crystal, space group, system, theory, remark, result, lab value
In4SnS3, I4/mmm, -, PET-MAD-S 1.6 (machine-learned potential), -, formation enthalpy -0.4 eV per atom, -
NaIrS2, P6_3/mmc, -, v2-sregTM, -, me* 0.37 m₀, -
TiCrRu5Ir, Amm2, -, AM05, -, average volume per atom 13 Å³ per atom, -
Cs2Sn2Cl5I, Amm2, ε_biax = -2% in the (001) plane, r2SCAN, without LO-TO splitting, highest phonon wavenumber at q = 0 (without LO–TO splitting) 249 cm^-1, -
NaBTiO4, I-4, -, HISS, -, calculated VBM–CBM gap 6.9 eV, -
LiAlO2, I-42d, -, PBEsol, -, average volume per atom 10 Å³ per atom, "LiAlO2 (P41212): volume = 10.43 Å³/atom (345 K, diffraction)"
Ba2PbO4, Pbam, -, PBEsol, without LO-TO splitting, highest phonon wavenumber at q = 0 (without LO–TO splitting) 495 cm^-1, -
Mg3Pd4In2, P-3m1, -, r²SCAN+SOC, -, calculated VBM–CBM gap 0.0 eV, -
AuSi2P3, Imm2, -, PBEsol, -, bulk modulus B 103 GPa, -
Ge3Si3C2, Pmm2, at 6 GPa, rSCAN, -, electronic density of states near the Fermi level (within about 0.2 eV) 0.030 states/eV per atom, -
TaVN2, P321, -, PET-OMAD-S (machine-learned potential), without LO-TO splitting, highest phonon wavenumber at q = 0 (without LO–TO splitting) 776 cm^-1, -
Mg2SiO4, P-3m1, +3% biaxial strain in the (0001) plane, PBEsol, -, εs 10, "unstrained Mg2SiO4 (forsterite, Pnma): static permittivity = 6.2 (298 K)"